First-principles data

zinc-blende AlAs [F-43m] by PET-OMat-S (machine-learned potential) -> volume 23.6 Å³ per atom; vs expt.: volume 22.67 Å³/atom (diffraction)
cubic ordered Cd0.75Hg0.25S [No. 215] by PET-OMAD-S (machine-learned potential) -> Voigt–Reuss–Hill shear modulus 16.33 GPa, Young's modulus (Voigt–Reuss–Hill average) 44.89 GPa, max. Γ phonon freq. (computed cell) 278.1 cm^-1, mixing energy relative to HgS and CdS in the F-43m structure 2.110 meV per atom, νH 0.375, polycrystalline longitudinal sound velocity 3.829 km s⁻¹
tetragonal ordered ZnSe0.5Te0.5 [No. 115], +3% uniaxial strain along [001] by PBE0 -> calculated band gap Eg 2.31 eV; vs expt.: unstrained ZnSe0.5Te0.5 (alloy, F-43m): band gap 2.3 eV
lonsdaleite (C) [No. 194] by PBEsol -> ρ 3.537 g/cm³, mean NN distance 1.536 angstrom, lattice parameter a 2.501 angstrom, unit-cell parameter c 4.164 angstrom, mean bond length between the C site and its 4 nearest neighbours 1.542 angstrom; vs expt.: a = 2.518, c = 4.183 Å (polycrystal, XRD Rietveld refinement); C (phase not stated): density 3.5 g/cm³ (293 K, higher of two allotrope values)
cubic LiPt2 [No. 227] by WC -> calculated band gap Eg 0.00 eV
InAlNSb [R3m] by PBE+D3(BJ) -> density of states within about 0.2 eV of the Fermi energy 0.221 states/eV per atom
cubic Y3TiN4 [No. 221] by PBEsol -> bulk elastic modulus 190 GPa
Sr4TeO3 [Pm-3m] by PBEsol -> ΘD (elastic) 332.2 K
rhombohedral HfSiC2 [No. 160], +1.2% biaxial strain in the (0001) plane by r2SCAN -> strain energy per atom 4.004 meV per atom, average in-plane stress (σxx + σyy)/2 (tensile > 0) 3.978 GPa
2H-CuAlO2 [No. 194] by PET-OMAD-S (machine-learned potential) (remark: without LO-TO splitting) -> ω_max(Γ) 823 cm^-1; vs expt.: CuAlO2 (delafossite, R-3m): highest zone-centre phonon 767 cm⁻¹ (powder, Raman spectroscopy)
cubic Na3SbSe4, +1.5% biaxial strain in the (001) plane, other dimensions held by r2SCAN -> mean NN distance 2.723 angstrom, minimum first-shell distance around Sb 2.495 angstrom, longest center-to-vertex distance in the Sb coordination polyhedron 2.495 angstrom
cubic VRuSi [No. 216] by PBEsol -> bulk elastic modulus 198 GPa
zinc-blende CdSe [F-43m], at 3 GPa by LDA -> volume 26.3 Å³ per atom; vs expt.: CdSe (P63mc) at ambient pressure: volume 28.05 Å³/atom (diffraction)
hexagonal HfTa3B8 [No. 191] by PET-OMAD-S (machine-learned potential) -> Voigt–Reuss–Hill shear modulus 191.7 GPa, Young's modulus (Voigt–Reuss–Hill average) 462.4 GPa, elastic constant C11 547.3 GPa, elastic constant C12 102.1 GPa, elastic constant C13 183.2 GPa, elastic constant C33 351.1 GPa
AlB2-type ScB2 by CHGNet 0.3.0 (machine-learned potential) (remark: without LO-TO splitting) -> ω_max(Γ) 569 cm^-1
tetragonal ordered Cs0.5Rb0.5F [No. 123] by PET-OMAD-S (machine-learned potential) -> Voigt–Reuss–Hill shear modulus 12.66 GPa, Young's modulus (Voigt–Reuss–Hill average) 32.73 GPa, max. Γ phonon freq. (computed cell) 174.2 cm^-1, mixing energy relative to CsF and RbF in the Fm-3m structure 12.66 meV per atom, νH 0.293, polycrystalline longitudinal sound velocity 3.145 km s⁻¹
tetragonal ordered Sc0.5Al0.5N [No. 115], -0.75% biaxial strain in the (100) plane by PET-OMat-S (machine-learned potential) -> strain energy per atom 1.356 meV per atom, average in-plane stress (σxx + σyy)/2 (tensile > 0) -2.343 GPa
half-Heusler TiPtGe by optB88-vdW -> ΔEf -0.85 eV atom⁻¹
Ni3SnIn2 [P-6m2] by MACE-MPA-0 (machine-learned potential) -> ΔEf -0.21 eV atom⁻¹
rhombohedral LiYTe2 [No. 166] by WC -> harmonic mean of the directional hole effective masses 0.455 m0
B3 BeTe, -0.5% uniaxial strain along [111] by PBEsol -> electron band mass 0.34 m0
Cu2O [Pn-3m], +0.5% uniaxial strain along [001] by PBEsol -> softest optical mode frequency at q = 0 (negative if unstable) 64.51 cm^-1
tetragonal HfTa2C3 [No. 139] by PET-OMAD-S (machine-learned potential) -> volume 11.3 Å³ per atom
AlSb [F-43m] by PET-OMAD-S (machine-learned potential) -> volume 29.2 Å³ per atom; vs expt.: volume 28.86 Å³/atom (diffraction)